First-principles data

Formula & Space group & Functional & Remark & ΔH$_{f}$ [eV atom⁻¹] & experiment \\
\hline
MgHfPd$_{2}$ & Fm$\bar{3}$m, #225 & r2SCAN meta-GGA & - & -0.71 & - \\
CuAsS & Pmn2$_{1}$, #31 & BEEF-vdW & - & -0.08 & CuAsS (Pnma): formation enthalpy -64.3 kJ/mol (at 298 K, by electromotive force measurements) \\
Ba$_{2}$Mg$_{2}$TeSe$_{3}$ & Pm, #6 & SevenNet-l3i5 (machine-learned potential) & - & -1.46 & - \\
Cd2GeSiN4 & I-4 & r2SCAN meta-GGA & - & -0.41 & - \\
Al$_{7}$PAs$_{5}$Sb & R3m, #160 & r²SCAN-L & doubtful: it includes the strain energy of another functional's geometry & -0.55 & - \\
Cu$_{4}$SnSiS$_{6}$ & Cm, #8 & MS0 & - & -0.35 & - \\
Ca2Mg4PdPt3 & Amm2 & r2SCAN meta-GGA & - & -0.78 & - \\
SrAl2Se4 & Cccm & PET-OMat-S (machine-learned potential) & - & -1.27 & - \\
YSeO$_{3}$F & P2$_{1}$/m, #11 & SevenNet-l3i5 (machine-learned potential) & - & -2.41 & - \\
Ti$_{4}$Si$_{3}$GeTe$_{4}$ & I$\bar{4}$2m, #121 & DFT-LDA & doubtful: it includes the strain energy of another functional's geometry & -0.69 & - \\
Ga$_{4}$AlAs$_{2}$N$_{3}$ & P1, #1 & r2SCAN meta-GGA & - & -0.48 & - \\
Cd$_{2}$Pb$_{2}$STe$_{3}$ & P3m1, #156 & DFT-LDA & - & -0.29 & - \\
LaPdGa & Imm2, #44 & vdW-DF-cx & doubtful: it includes the strain energy of another functional's geometry & -0.84 & - \\
Mg4CdSSe4 & Imm2 & DFT-LDA & doubtful: it includes the strain energy of another functional's geometry & -1.13 & - \\
Gd$_{2}$Ni$_{2}$Sn & Immm, #71 & HSE06 hybrid DFT & doubtful: it includes the strain energy of another functional's geometry & -0.57 & - \\
TiRuCoGa & F$\bar{4}$3m, #216 & DFT (PBEsol) & - & -0.62 & - \\